At the PET-OMAD-S (machine-learned potential) level, chalcopyrite-type ZnGeP$_{2}$ (+3% uniaxial strain along [110]) shows an average volume per atom of 20.0 Å^3/atom. Experimentally, unstrained ZnGeP2 (I-42d) has a volume of 20.05 Å³/atom (diffraction). According to AM05, In$_{2}$Au$_{4}$SbAs in I4/mmm has an average volume per atom of 21.7 Å^3/atom. At the WC level, Pb$_{2}$CdSnTe$_{4}$ in P2/m shows an average volume per atom of 31.7 Å^3/atom. According to r²SCAN+D3(BJ)-ATM, V$_{2}$In in Cmcm has an average volume per atom of 15.6 Å^3/atom. According to PET-OMat-S (machine-learned potential), chalcopyrite CdSnAs$_{2}$ in I$\bar{4}$2d (+1.5% biaxial strain in the (110) plane) has an average volume per atom of 30.2 Å^3/atom. At the MACE-MPA-0 (machine-learned potential) level, InAlW$_{2}$O$_{8}$ in P$\bar{3}$m1 shows an average volume per atom of 17.5 Å^3/atom. According to DFT-PBEsol, Ba2TlSbO6 in Fm-3m (-4.5% biaxial strain in the (001) plane) has an average volume per atom of 14.1 Å^3/atom. At the DFT-PBEsol level, Zn$_{2}$Cd$_{4}$Se$_{3}$Te$_{3}$ in Cm shows an average volume per atom of 29.0 Å^3/atom. According to DFT-PBEsol, TaZn$_{7}$ in Fm$\bar{3}$m (-1.5% uniaxial strain along [111]) has an average volume per atom of 14.4 Å^3/atom. According to SevenNet-l3i5 (machine-learned potential), BaCu$_{2}$O$_{2}$ in I4$_{1}$/amd has an average volume per atom of 17.0 Å^3/atom. Measurements on it find a volume of 16.48 Å³/atom (diffraction). According to PET-OMat-S (machine-learned potential), BaMnAs in P4/nmm (at 4.5 GPa) has an average volume per atom of 21.6 Å^3/atom. According to SCAN+rVV10, SrMnSO6 in P312 has an average volume per atom of 11.6 Å^3/atom. At the DFT-PBEsol level, beta-cristobalite-type GeO$_{2}$ in I$\bar{4}$2d shows an average volume per atom of 16.1 Å^3/atom. Experiment gives GeO2 (P42/mnm) a volume of 9.20 Å³/atom (diffraction). At the DFT-r2SCAN level, CdOsF$_{6}$ in R$\bar{3}$ shows an average volume per atom of 14.1 Å^3/atom. At the rVV10 level, C$_{10}$H$_{4}$Cl$_{2}$N$_{4}$S$_{4}$ in P2$_{1}$/c shows an average volume per atom of 13.8 Å^3/atom. In experiments on it, the volume is 14.43 Å³/atom (293 K, diffraction). At the r²SCAN+D3(BJ) level, AlSeF in P$\bar{1}$ shows an average volume per atom of 18.9 Å^3/atom.